Computed values

Compound  Space group  Case  measured  Method  Remark  Result
MgCd3SeTe3  R3m  -  -  DFT-HSE06  -  calculated direct band gap 1.651 eV
P2SSe2  C2/m  -  -  rVV10  -  minimum optical phonon frequency ω_min at the Γ point (imaginary modes negative) -65.89 cm⁻¹
Br₃Rb  P1̄  using the KBr₃ cell parameters  -  GW (G0W0@PBE)  -  calculated direct band gap 4.070 eV
Rh2Cu  I4/mmm  -  -  DFT-r2SCAN  -  mass per unit volume 11.36 g/cm3; avg. NN distance r_NN 2.630 Å; lattice parameter along the a axis 2.683 Å; length of lattice vector c 10.94 Å; average of the 12 shortest interatomic distances from the Rh site 2.649 Å
Ba₂O₆PSb  Fm3̄m  -  -  DFT (LDA)  -  hole effective mass (harmonic mean over directions) 0.907 m₀
TaTiW₈  P1̄  -  -  DFT-HSE06  -  D(E) averaged from about 0.2 eV below to about 0.2 eV above E_F 0.381 states/eV per atom
Ag₂AsCu₄PS₈  Pm  -  -  MACE-MPA-0 (machine-learned potential)  -  speed of sound (shear waves, polycrystal) 2.142 km/s; Debye temperature from elastic constants 265.9 K
SrLa2S2F4  I4/mmm  -0.5% biaxial strain in the (001) plane  -  PET-MAD-S 1.6 (machine-learned potential)  -  minimum optical phonon frequency ω_min at the Γ point (imaginary modes negative) 68.98 cm⁻¹
BaMg3La2  P4/mmm  -1.5% uniaxial strain along [110]  -  PET-OMAD-S (machine-learned potential)  without LO-TO splitting  top zone-centre optical mode 195 cm⁻¹
CuSe₂Y  P2/m  -  -  DFT-HSE06  -  calculated E_g 1.64 eV
WC-type TeZr  -  -  -  DFT (LDA)  -  minimum optical phonon frequency ω_min at the Γ point (imaginary modes negative) 211.2 cm⁻¹
In2SnPb  F222  -  -  DFT-r2SCAN  -  cell volume per atom 28.0 Å3/atom
hexagonal GeMn₃  P6₃/mmc  (0001)-plane biaxial strain: +2.4%, cell clamped out of plane  unstrained GeMn3 (hexagonal, breathing kagome, P63/mmc): ordered moment = 2.2 μB (for Mn, 10 K, polarized neutron diffraction)  DFT-r2SCAN  -  D(E) averaged from about 0.2 eV below to about 0.2 eV above E_F 0.756 states/eV per atom; DOS spin polarization near E_F -41.74 %; largest local magnetic moment (spin contribution) 3.738 μ_B; strain energy E_s 6.484 meV/atom; mean in-plane normal stress in the tension-positive convention 2.911 GPa
Pt₂Ta  Immm  at 12 GPa  -  DFT-PBEsol  without LO-TO splitting  top zone-centre optical mode 187 cm⁻¹
AlNi₃Zn₂  Cmmm  -  -  DFT-HSE06  -  minimum optical phonon frequency ω_min at the Γ point (imaginary modes negative) 141.9 cm⁻¹
Al3CoNi2  P4/mmm  -  -  DFT-PBEsol  -  cell volume per atom 11.6 Å3/atom
Cd₃SeTe₂  P3̄m1  -  -  DFT (LDA)  -  cell volume per atom 25.0 Å3/atom
Ag₂GaInSe₂Te₂  C2  +3% isotropic strain within the (001) plane  -  DFT-HSE06  without LO-TO splitting  top zone-centre optical mode 211 cm⁻¹
3R-Se₂Ta  R3m  -  -  HSE06+D3(BJ)  -  D(E) averaged from about 0.4 eV below to about 0.4 eV above E_F 0.534 states/eV per atom
Co₂FeNPt  P4/mmm  -  -  SevenNet-0 (machine-learned potential)  -  bulk modulus B 189 GPa
Be2ZnCdTe4  Pm  -  -  optPBE-vdW  without LO-TO splitting  top zone-centre optical mode 455 cm⁻¹
GeO₈Si₂Sn  Cmm2  -  -  DFT-r2SCAN  -  hole effective mass (harmonic mean over directions) 1.408 m₀
graphite (C)  P6₃/mmc  under uniaxial strain of +2% in the [11̄00] direction  -  vdW-DF3-opt1  -  strain energy E_s 10.41 meV/atom; σ_uniaxial (tensile > 0) 19.90 GPa
Pt₂S₃Se₃Ti  Cm  -  -  r2SCAN+D3(BJ)  -  average of the 6 shortest interatomic distances from the Ti site 2.514 Å
AuBrClINa₄  P2/m  -  -  DFT-HSE06  -  calculated direct band gap 2.875 eV
GaInS₂  C2/c  -  -  DFT-HSE06  -  calculated direct band gap 1.154 eV
Mo2Si3C5  R3m  -1% uniaxial strain along [0001]  -  SevenNet-l3i5 (machine-learned potential)  -  strain energy E_s 1.253 meV/atom; σ_uniaxial (tensile > 0) -3.538 GPa
Pb₂SSe₂Zn  Imm2  -  -  WC  -  calculated E_g 0.00 eV
Ca₂O₄Si  Pbam  -  -  DFT-r2SCAN  doubtful: two programs disagree under PBEsol  minimum optical phonon frequency ω_min at the Γ point (imaginary modes negative) -208.9 cm⁻¹
In₂MgSr  Fm3̄m  -  -  sX-LDA  -  cell volume per atom 26.7 Å3/atom
Pb₂SeTe  R3m  -  -  DFT-PBEsol  without LO-TO splitting  top zone-centre optical mode 155 cm⁻¹
BrCl  Cmcm  -1% isotropic strain within the (100) plane  -  r2SCAN+D3(BJ)  doubtful: it relaxed to a cell whose proportions differ from the given one's by over 8%; without LO-TO splitting  top zone-centre optical mode 279 cm⁻¹